With r2SCAN+rVV10, we obtain for MgV<sub>2</sub>O<sub>4</sub> in P3m1 a density of states within about 0.4 eV of the Fermi level of 0.386 states/eV per atom, a spin polarisation near the Fermi level of 99.77 % and a largest spin moment on one atom of 1.706 μB. As measured, MgV2O4 (tetragonally distorted spinel, I-4m2) has an ordered moment of 0.47 μB (for V, neutron diffraction).
With AM05, we obtain for Ti<sub>2</sub>PtAl<sub>3</sub> in Cmmm a density of states within about 0.4 eV of the Fermi level of 0.652 states/eV per atom.
With HSE06 hybrid DFT, we obtain for F incorporated on the O sublattice (next to 2 Ti and 1 W) in WTiO<sub>4</sub> in I-4m2 (5% F substitution) (remark: doubtful: the cell isn't fully relaxed) a density of states within about 0.4 eV of the Fermi level of 0.139 states/eV per atom.
With vdW-DF3-opt1, we obtain for Cl substituting for S (3-fold site) in MgTi4S8 in R-3m (1 in 32) a density of states within about 0.4 eV of the Fermi level of 0.511 states/eV per atom.
Calculations on LaCoAl in P2<sub>1</sub>/c with HSE06 hybrid DFT yield a density of states within about 0.4 eV of the Fermi level of 0.457 states/eV per atom.
With HSE06 hybrid DFT, we obtain for a neutral Al vacancy defect (4-fold site) in Sr<sub>2</sub>Zn<sub>4</sub>InAl<sub>3</sub> in P-4m2 (supercell of 30 atoms) a density of states within about 0.4 eV of the Fermi level of 0.367 states/eV per atom.
Calculations on a neutral W-on-Ta antisite defect (next to 12 Co, 3 Ta and 1 W) in Ta<sub>2</sub>NbWCo<sub>8</sub> in P3m1 (supercell of 36 atoms) with HSE06 hybrid DFT (remark: doubtful: the cells may be in different spin or electronic states, so their differences needn't come from the stated change) yield a density of states within about 0.4 eV of the Fermi level of 0.493 states/eV per atom, a spin polarisation near the Fermi level of -4.74 %, a net spin moment of the cell of 54.91 μB and a largest spin moment on one atom of 2.235 μB.
Calculations on a neutral Al-on-Hf antisite defect in Hf<sub>2</sub>PdAl<sub>3</sub> in P6<sub>3</sub>/mmc (supercell of 36 atoms) with DFT (PBEsol) yield a density of states within about 0.4 eV of the Fermi level of 0.677 states/eV per atom.
Calculations on a neutral Cu-on-Si antisite defect (next to 4 Cu and 4 Zr) in ZrNbCu<sub>2</sub>Si<sub>4</sub> in P4mm (supercell of 32 atoms) with r2SCAN meta-GGA yield a density of states within about 0.4 eV of the Fermi level of 0.326 states/eV per atom.
Calculations on Zr4MoGa3 in I4/mcm with DFT (PBEsol) yield a density of states within about 0.4 eV of the Fermi level of 0.906 states/eV per atom, a shear modulus (Hill average) of 52.72 GPa, a Young's modulus (Hill average) of 140.0 GPa, an elastic constant C11 of 228.3 GPa, an elastic constant C12 of 103.4 GPa and an elastic constant C13 of 84.93 GPa.
Calculations on a neutral Ca-on-In antisite defect in CaPd<sub>4</sub>In<sub>2</sub>Sn in R-3m (supercell of 32 atoms) with AM05 yield a density of states within about 0.4 eV of the Fermi level of 0.345 states/eV per atom.
With DFT-LDA, we obtain for Fe<sub>13</sub>Ge<sub>3</sub> in Pm-3m a density of states within about 0.4 eV of the Fermi level of 1.015 states/eV per atom, a spin polarisation near the Fermi level of -11.77 % and a largest spin moment on one atom of 2.412 μB.
Calculations on a neutral Rh vacancy defect in Rh<sub>4</sub>Zn<sub>2</sub>SnSi in P4/mmm (supercell of 32 atoms) with r2SCAN meta-GGA yield a density of states within about 0.4 eV of the Fermi level of 0.314 states/eV per atom.
Calculations on C substituting for P in Nb5B2P in Fmmm (1 in 4) with r2SCAN+D3(BJ)-ATM+SOC (remark: doubtful: the average over energy may be far from the value at the Fermi level itself, and can even change the other way) yield a density of states within about 0.4 eV of the Fermi level of 0.262 states/eV per atom.
Calculations on BaNi<sub>4</sub>Au<sub>8</sub> in I4/mmm with HSE06 hybrid DFT yield a density of states within about 0.4 eV of the Fermi level of 0.388 states/eV per atom.
Calculations on a neutral Zn-on-Pd antisite defect (site 2 of 2) in ZrPd<sub>6</sub>Zn in P4/mmm (supercell of 32 atoms) with r2SCAN+rVV10 yield a density of states within about 0.4 eV of the Fermi level of 0.444 states/eV per atom.
With SCAN+rVV10, we obtain for Ta<sub>3</sub>VIr<sub>2</sub>Co<sub>4</sub> in Amm2 a density of states within about 0.4 eV of the Fermi level of 0.817 states/eV per atom.
With r2SCAN+SOC, we obtain for Cd incorporated on the Al sublattice (next to 5 Al, 4 Ni, 4 Ru and 1 Ti) in TiRu<sub>2</sub>NiAl<sub>2</sub> in P4mm (1 out of 8) a density of states within about 0.4 eV of the Fermi level of 0.420 states/eV per atom.
With r2SCAN meta-GGA, we obtain for Zn substituting for Al in C11b Cr2Al in I4/mmm (1 in 9) a density of states within about 0.4 eV of the Fermi level of 0.719 states/eV per atom.
Calculations on Fe substituting for W (next to 4 V and 4 W) in NbVW2 in F-43m (12.5% Fe) with optB88-vdW yield a density of states within about 0.4 eV of the Fermi level of 0.726 states/eV per atom.
With DFT (PBEsol), we obtain for Sb incorporated on the Se sublattice (site 4 of 4) in CsV<sub>5</sub>Se<sub>8</sub> in C2/m (1 out of 24) (remark: doubtful) a density of states within about 0.4 eV of the Fermi level of 0.642 states/eV per atom, a spin polarisation near the Fermi level of 38.38 %, a net spin moment of the cell of 15.56 μB and a largest spin moment on one atom of 1.701 μB.
Calculations on a neutral Ir vacancy defect in La<sub>4</sub>IrSe<sub>2</sub>S in P2/m (supercell of 32 atoms) with DFT (PBEsol) yield a density of states within about 0.4 eV of the Fermi level of 0.703 states/eV per atom.
With r2SCAN meta-GGA, we obtain for Pt substituting for Fe (14-fold site) in VFe4Al3 in P4/mmm (1 in 16) (remark: doubtful) a density of states within about 0.4 eV of the Fermi level of 0.610 states/eV per atom, a spin polarisation near the Fermi level of -42.21 %, a net spin moment of the cell of 5.11 μB and a largest spin moment on one atom of 1.992 μB.
Calculations on SrZn<sub>2</sub>Al<sub>6</sub> in P4/mmm with DFT (PBEsol) (remark: doubtful) yield a density of states within about 0.4 eV of the Fermi level of 0.417 states/eV per atom.
Calculations on Zr3VNi8Ga4 in Pm-3m with MGGAC yield a density of states within about 0.4 eV of the Fermi level of 0.659 states/eV per atom.
With HSE06 hybrid DFT, we obtain for Li incorporated on the Pd sublattice in Nb<sub>2</sub>Pd in P4/nmm (1 out of 8) a density of states within about 0.4 eV of the Fermi level of 0.650 states/eV per atom.
With r2SCAN+rVV10, we obtain for Pt<sub>2</sub>B in P6<sub>3</sub>/mmc a density of states within about 0.4 eV of the Fermi level of 0.487 states/eV per atom.
Calculations on Ca<sub>4</sub>Ir in Pm-3m with HSE06 hybrid DFT yield a density of states within about 0.4 eV of the Fermi level of 0.509 states/eV per atom.
Calculations on Ti2NiAl in P4/mmm with DFT (PBEsol) yield a density of states within about 0.4 eV of the Fermi level of 1.066 states/eV per atom.
With HSE06 hybrid DFT, we obtain for D022 TaPd3 in I4/mmm a density of states within about 0.4 eV of the Fermi level of 0.277 states/eV per atom.
Calculations on Ca3Pd4Sn2 in C2/m with HSE06 hybrid DFT (remark: doubtful) yield a density of states within about 0.4 eV of the Fermi level of 0.360 states/eV per atom.
With HISS, we obtain for Ru incorporated on the Rh sublattice in MnRhP in P31m (1 out of 9) a density of states within about 0.4 eV of the Fermi level of 0.330 states/eV per atom, a spin polarisation near the Fermi level of -7.86 %, a net spin moment of the cell of 34.28 μB and a largest spin moment on one atom of 4.162 μB.